compound, space group, case, theory, remark, mean electron effective mass [electron masses], lab value
In4GaBP6, Cm, -, DFT (LDA), doubtful, 0.14, -
ordered MgGe0.5Si0.5N2, Pc, +2.4% [100] uniaxial strain, DFT-PBEsol, -, 0.29, -
ZrO2, P42/nmc, "+1% uniaxial strain along [001], other dimensions held", DFT-PBE, -, 0.82, -
zinc-blende copper monochloride, -, -, DFT (LDA), -, 0.19, electron mass 0.5 m_e (quoted handbook value)
Cu2InGaO4, P2/m, "-3% uniaxial strain along [100], other dimensions held", revPBE+D3(BJ), -, 0.47, -
Al2NP, P-6m2, -, PBE+D3(BJ), -, 0.13, -
Zn5S3Se2, Cm, +2% uniaxial strain along [001], DFT-r2SCAN, -, 0.16, -
laurionite (HPbOCl), -, under +6.75% shear between [001] and [010], GLLB-SC, -, 0.92, -
vacancy-ordered double perovskite potassium hexabromostannate(IV), Fm-3m, -, DFT-r2SCAN, -, 0.34, -
ordered Si2.5Ge0.5N4, Pm, (001) plane strained biaxially by +3%, DFT (LDA), -, 0.50, -
tetragonal strontium titanium oxide, -, (001) plane strained biaxially by -1%, GLLB-SC, doubtful, 0.82, "unstrained SrTiO3 (I4/mcm): electron mass 1.5 m_e (single crystal, quantum oscillations)"
ordered W0.5Mo0.5O3, Amm2, under +2.25% shear between [010] and [001], vdW-DF-C09, doubtful, 0.36, -
Sc2InAlO6, P-6m2, on the lattice of Sc2GaAlO6, DFT-PBEsol, -, 0.63, -
zinc metavanadate, C2, (001) plane strained biaxially by +2.25%, DFT-r2SCAN, "doubtful: the k-points may have missed a band edge, or a crossing of bands", 4.28, -
Cu2AuI3, P3m1, "under uniaxial strain of +2.4% in the [11-20] direction, other dimensions fixed", PBE+D4, -, 0.10, -
CrMoO6, -, "sheet, +1% biaxial strain in its plane", LDA+U, -, 0.82, -
Mg7ZnO8, Cmmm, "-2.25% uniaxial strain along [100], other dimensions held", DFT (LDA), -, 0.37, -
α-quartz-type carbon dioxide, -, under an applied pressure of 2.5 GPa, DFT-PBEsol, -, 1.07, -
Ge3Si3N8, Pm, -, DFT-PBEsol, -, 0.38, -
MoW2O9, Cmmm, (010) plane strained biaxially by -4.5%, DFT-PBEsol, doubtful: the gap is so narrow that the bands may be inverted, 0.21, -
Pb5STe4, I4/mmm, at 1.5 GPa, DFT-PBE, -, 0.18, -
ordered Sn0.25Ge0.25Si0.5O2, Pm, +0.8% [001] uniaxial strain, DFT-PBEsol, -, 0.32, -
NiAs-type BaO, P63/mmc, -0.8% uniaxial strain along [1-100], vdW-DF, doubtful, 0.55, "unstrained BaO (phase not stated): electron mass 0.86 m_e (500 to 700 K, polaron, Hall mobility)"
ordered Mg0.5Zn0.5SiO3, R3, -, DFT-r2SCAN, -, 0.40, -
ordered PbCd2Se1.5Te1.5, P3m1, -, DFT-PBEsol, -, 0.23, -
Sn2LaKO6, Amm2, -, DFT-PBEsol, -, 0.17, -
ZrSi2N4, P21/m, on the lattice of GeSi2N4, DFT-PBEsol, -, 1.02, -
CaCdMg2Se4, Cm, (001) plane strained biaxially by +3%, DFT-r2SCAN, -, 0.22, -
ordered WS1.25Se0.75, P3m1, "-3% equibiaxial strain in (0001), other strain components zero", PBE+D3(BJ), -, 0.43, -
Sb4S2TeSeI4, Pm, under +2.4% shear between [010] and [100], PBE+D4, -, 0.31, -
Na3BN2, P21/c, -, revTPSS, -, 0.44, -
ZrSSe, -, "freestanding sheet, +1.5% in-plane biaxial strain", DFT-PBEsol, -, 0.45, -